crystal  symmetry  system  lab value  functional  remark  result
AlZn3  R-3m, #166  (0001) plane strained biaxially by +3%  -  DFT (LDA)  doubtful  Fermi-surface average of v_F 14.10 10⁵ m/s
HfNbC2  R-3m  +2% biaxial strain in the (11-20) plane  -  DFT (LDA)  -  Fermi-surface average of v_F 6.241 10⁵ m/s; elastic strain energy 17.91 meV atom⁻¹; ⟨σ_∥⟩ (tension positive) 12.13 GPa
WZn  P21/m, #11  -  -  AM05  doubtful  Fermi-surface average of v_F 4.984 10⁵ m/s
LaTi3  P-6m2, #187  -  -  DFT-HSE06  doubtful  Fermi-surface average of v_F 3.446 10⁵ m/s
Mo2RhIr  Pmmm, #47  -  -  DFT-r2SCAN  -  Fermi-surface average of v_F 6.521 10⁵ m/s; ħω_p (directional average) 7.178 eV; product of resistivity and electron mean free path, averaged over directions 7.717 10⁻¹⁶ Ω m²
B19 TiAu  Pmma  +1.5% biaxial strain in the (001) plane  TiAu (Pmma): ordered moment = 0.15 μB (for Ti, at 2 K, by neutron diffraction, on a polycrystal)  r2SCAN+rVV10  -  Fermi-surface average of v_F 3.649 10⁵ m/s; spin polarization near the Fermi level 9.85 %; largest local magnetic moment (spin contribution) 0.989 μB; elastic strain energy 5.355 meV atom⁻¹; ⟨σ_∥⟩ (tension positive) 3.225 GPa
alpha-VIr  Cmmm  -1.5% uniaxial strain along [100]  -  revTPSS  -  Fermi-surface average of v_F 2.839 10⁵ m/s
AgInS2  P3m1, #156  -  -  OFR2  doubtful  Fermi-surface average of v_F 2.537 10⁵ m/s
MgAu2Sn  P4/mmm  -  -  DFT-r2SCAN  doubtful  Fermi-surface average of v_F 12.28 10⁵ m/s
IrPt3  P4/mmm  -  -  DFT (LDA)  doubtful  Fermi-surface average of v_F 3.414 10⁵ m/s
Hf3Sn  Pm-3m, #221  -  -  r2SCAN-L  -  Fermi-surface average of v_F 3.040 10⁵ m/s
LuAlSn  P-6m2, #187  -  -  SCAN  doubtful  Fermi-surface average of v_F 6.356 10⁵ m/s
InSn  Pmmn, #59  -  -  optB86b-vdW  doubtful  Fermi-surface average of v_F 9.739 10⁵ m/s
BaSrCuZn  R3m, #160  -  -  DFT-PBEsol  doubtful  Fermi-surface average of v_F 3.912 10⁵ m/s
AgAu  P4/nmm  -  -  DFT-HSE06  doubtful  Fermi-surface average of v_F 12.85 10⁵ m/s
Sr2CaAu  P4mm, #99  -  -  PBEsol+D3(BJ)  doubtful  Fermi-surface average of v_F 3.397 10⁵ m/s
SrZrPd2  P4/mmm, #123  -  -  DFT-r2SCAN  doubtful  Fermi-surface average of v_F 4.249 10⁵ m/s
TiSi  P4/mmm, #123  -  -  DFT-PBEsol  -  Fermi-surface average of v_F 4.962 10⁵ m/s
RuCu3  Cmmm, #65  -  -  DFT (LDA)  doubtful  Fermi-surface average of v_F 5.409 10⁵ m/s
Hg2GaAl  C2/m  -  -  HSE03  doubtful  Fermi-surface average of v_F 12.21 10⁵ m/s
Cd2PtAg  P4/mmm, #123  in the Mg2PtAg lattice  -  r2SCAN+SOC  doubtful  Fermi-surface average of v_F 7.846 10⁵ m/s
Y2InS  R-3m, #166  -  -  LDA (VWN)  doubtful  Fermi-surface average of v_F 4.247 10⁵ m/s
LaZrCo2  P4/mmm, #123  -  -  HSE12s  doubtful  Fermi-surface average of v_F 4.885 10⁵ m/s
RuAgZn2  P4/mmm, #123  in the RuCuZn2 lattice  -  DFT-HSE06  doubtful  Fermi-surface average of v_F 6.463 10⁵ m/s